Simulation summary

crystal & space group & system & theory & remark & result & expt. \\
\hline
LuAlO3 & I4/mcm & - & HSE06@PBE & - & calculated minimum direct band gap 5.876 eV & - \\
ZrZnCu2S4 & I-4, #82 & - & revPBE & - & calculated VBM–CBM gap 1.14 eV & - \\
cubic AlN & F-43m, #216 & - & DFT (PBEsol) & without LO-TO splitting & highest optical phonon frequency at Γ 652 cm⁻¹ & AlN (F-43m): highest zone-centre phonon 646 cm⁻¹ (film, infrared spectroscopic ellipsometry) \\
bcc Fe & Im-3m, #229 & - & DFT (PBE) & - & Debye temperature from elastic constants 471.8 K & Debye temperature 460 K (298 K, calorimetric, from heat capacity) \\
GaAgTe2 & C2/m, #12 & - & r2SCAN meta-GGA & - & V/N 24.8 Å3/atom & GaAgTe2 (I-42d): volume 29.51 Å³/atom (diffraction) \\
Ga3InN3Sb & P3m1, #156 & -1.5% biaxial strain in the (0001) plane & rev-vdW-DF2 & - & V/N 15.6 Å3/atom & - \\
CuAu-I ordered GaInAs2 & - & - & DFT (PBEsol) & - & V/N 25.4 Å3/atom & - \\
TiSn2S4Se2 & P-3m1 & +1.6% biaxial strain in the (0001) plane & PET-MAD-S 1.6+D3(BJ) (machine-learned potential) & - & V/N 23.3 Å3/atom & - \\
Cd3ZnO4 & P-43m, #215 & +2.25% uniaxial strain along [001] & HSE06 hybrid DFT & - & calculated minimum direct band gap 1.190 eV & unstrained Cd3ZnO4 (alloy, Fm-3m): optical gap 2.8 eV \\
Ru2CaSrO6 & I-42m, #121 & -1.5% uniaxial strain along [110] & PET-OMat-S (machine-learned potential) & - & V/N 12.0 Å3/atom & - \\
AlIn4P5 & Imm2, #44 & at 6 GPa & DFT (PBE) & - & calculated VBM–CBM gap 1.29 eV & Al0.2In0.8P (P63mc): band gap 1.8 eV (nanostructure, 300 K, broad cathodoluminescence peak assigned to the shell) \\
SiO2 & I41/amd, #141 & - & revPBE & - & calculated minimum direct band gap 6.457 eV & SiO2 (P42/mnm): optical gap 8.75 eV (single crystal, 290 K, optical absorption threshold) \\
ZnGeAs2 & R3m, #160 & +3.6% shear strain between [1-100] and [0001] & DFT (PBEsol) & doubtful: the k-mesh, or the interpolation on it, may be too coarse & D(E) averaged from about 0.2 eV below to about 0.2 eV above EF 0.159 states/eV per atom; average Fermi velocity 4.817 10⁵ m/s & - \\
HgKCl3 & Pm-3m, #221 & at 2 GPa & RPBE & - & D(E) averaged from about 0.2 eV below to about 0.2 eV above EF 0.024 states/eV per atom & - \\
α-MnSO4 & - & spins alternating (001) planes & r2SCAN meta-GGA & - & V/N 12.0 Å3/atom & MnSO4 (Cmcm): volume 12.09 Å³/atom (diffraction) \\
C15 Zn2Zr & - & -1% uniaxial strain along [001] & optB88-vdW & - & calculated VBM–CBM gap 0.00 eV & unstrained Zn2Zr (Fd-3m): band gap 0 eV (a metal, no gap) \\
BaSrTi2O6 & Pm & at 6 GPa & PBEsol+U & doubtful & V/N 12.0 Å3/atom & - \\
chalcopyrite CuInSe2 & I-42d & +2% uniaxial strain along [001] & PBE+D3(BJ) & - & calculated VBM–CBM gap 0.00 eV & unstrained CuInSe2 (chalcopyrite, I-42d): band gap 1.01 eV (300 K) \\
NbCsO3 & Amm2, #38 & - & DFT (PBEsol) & doubtful: it relaxed to a cell whose proportions differ from the given one's by over 8% & V/N 17.1 Å3/atom & NbCsO3 (P21/c): volume 18.67 Å³/atom (diffraction) \\
SnSe2 & - & 2D slab, +2.4% uniaxial strain in its plane, at right angles to a shortest lattice vector & PET-OMat-S (machine-learned potential) & - & frequency of the lowest Γ-point optical mode (negative values denote imaginary frequencies) 102.3 cm⁻¹ & - \\
rock-salt ZrC & Fm-3m & - & SCAN & - & V/N 13.0 Å3/atom & volume 12.98 Å³/atom (298 K, diffraction) \\
half-Heusler TiCoSb & F-43m & -3% biaxial strain in the (111) plane & DFT (PBE) & - & strain-induced change in total energy 24.35 meV/atom; mean biaxial stress (tension positive) -7.739 GPa & - \\
NbBiSr2O6 & Pmm2, #25 & on the lattice of Ba2BiNbO6 & DFT (PBE) & - & calculated VBM–CBM gap 1.43 eV & - \\
Hg5CdTe6 & P31m, #157 & - & MACE-MPA-0 (machine-learned potential) & - & ΔEf -0.24 eV per atom & - \\